compound; space group; case; method; remark; result; expt.
AgY3GeS7; P63, No. 173; -; HSE06; -; "calculated least direct gap 2.92 eV; density 4.48 g/cm³; energy above competing phases 32 meV/atom"; -
4H-strontium manganite; P63/mmc, No. 194; -; r²SCAN+U; -; volume 12 Å³ per atom; volume 11.64 Å³/atom (diffraction)
AcHCl2; P63/mmc, No. 194; -; HSE06; -; calculated band gap 5.8 eV; -
Cs2PoF6; P31c; -; HSE06; -; formation energy -2.6 eV per atom; -
NiMnO2(OH)2; C2/m; -; r²SCAN+rVV10; -; "density 4.41 g/cm³; energy above competing phases 17 meV/atom; cohesive energy 4.56 eV/atom"; -
Ni2Mg5O8; P42/mmc, No. 131; -; r²SCAN+U; -; formation energy -2.4 eV per atom; -
Mg2Mn3Ni8Sn3; Pm-3m; -; r²SCAN; -; "largest atomic moment 3.77 μB; magnetisation 0.73 T; size of the spin polarisation at Fermi level 37 %; lead of parallel spins over the best other order 29 meV per magnetic atom"; -
LiMnWCl6; R3; -; r²SCAN+U; -; formation energy -1.5 eV per atom; -
SrGeN2; I-42d; -; the RPA on formation and cohesion (on PBEsol's orbitals); -; "formation energy by the RPA -0.64 eV per atom; cohesive energy by the RPA 4.34 eV per atom"; -
cubic perovskite cesium calcium fluoride; -; -; r²SCAN0; -; formation energy -3.8 eV per atom; -
BeCoFeV; P42/mmc, No. 131; -; r²SCAN; -; "density 7.20 g/cm³; cohesive energy 4.64 eV/atom; states at Fermi level 0.205 per eV per atom"; -
CoVO4; Imma; no spin; r²SCAN+U; -; formation energy -1.7 eV per atom; -
Na2Mn3O7; P-1; -; r²SCAN+U; -; "density 3.91 g/cm³; energy above competing phases -59 meV/atom"; -
TiPa2N3; Immm, No. 71; -; r²SCAN; -; volume 14 Å³ per atom; -
NaBa2LuO2(O2)2; C2; -; r²SCAN; -; "density 6.09 g/cm³; energy above competing phases 119 meV/atom; cohesive energy 5.01 eV/atom"; -
FeO5S; C2/c, No. 15; -; r²SCAN; -; volume 12 Å³ per atom; -
Co2Mn2Th3Si4; Immm, No. 71; -; r²SCAN; -; "largest atomic moment 3.45 μB; magnetisation 0.00 T; size of the spin polarisation at Fermi level 0.0 %; lead of parallel spins over the best other order -9 meV per magnetic atom"; -
Al8Mn3O18; R-3, No. 148; -; r²SCAN+U; -; formation energy -2.9 eV per atom; -
WLa2N2; P4/nmm, No. 129; -; r²SCAN; -; formation energy -1.1 eV per atom; -
ordered CuGa0.5Al0.5Se2; I-4, No. 82; -; r²SCAN; -; volume 22 Å³ per atom; -
Pb5GaMn6Sc; Pmm2, No. 25; -; r²SCAN; -; magnetic moment 0.0 μB per atom; -
NbTaN; Pmn21, No. 31; -; PBEsol; -; "density 12.14 g/cm³; states at Fermi level 0.44 per eV per atom"; -
Al3PS3; Pc, No. 7; -; r²SCAN+rVV10; -; calculated band gap 2.4 eV; -
V2MnO7; P21/m, No. 11; -; r²SCAN+U; the magnetic order is undecided; "largest atomic moment 2.47 μB; magnetisation 0.31 T; lead of parallel spins over the best other order 0.0 meV per magnetic atom"; -
LuSCl; P42/mmc; -; r²SCAN+rVV10; -; "density 5.12 g/cm³; energy above competing phases 19 meV/atom; cohesive energy 5.45 eV/atom"; -
TiCrRb2Cl6; C2, No. 5; -; r²SCAN+U+rVV10; -; formation energy -1.9 eV per atom; -
Al3FeO6; R3, No. 146; -; r²SCAN+U, at 300 K with vibrations; -; volume at 300 K with vibrations by r2SCAN+U 9.02 Å³ per atom; -
LaFe5As3; P21/m; -; the learned potential PET-OMATPES, at its own relaxed structure and not DFT's; -; "volume in a learned potential, at its own relaxed structure 16.14 Å³ per atom; formation energy in a learned potential, at its own relaxed structures -0.354 eV per atom; energy above rivals in a learned potential, at its own relaxed structures 107 meV per atom"; -
defect chalcopyrite magnesium gallium selenide; -; -; DD-r²SCANH with spin-orbit coupling; -; calculated band gap 3.3 eV; band gap 2.96 eV (defect chalcopyrite-like, tetragonal, powder, 300 K, UV-Vis-NIR diffuse reflectance)
Al8Re4Ca; I4/mmm, No. 139; -; r²SCAN; -; magnetic moment 0.0 μB per atom; -
InNaCs2H6; R-3m, No. 166; gap: G0W0, wavelength: 589, thickness: 500; G₀W₀@r²SCAN; -; calculated band gap by G0W0 to which the spectrum is moved 3.67 eV; -
Rh2FeLi; Fm-3m, No. 225; -; PBE; -; formation energy -0.1 eV per atom; -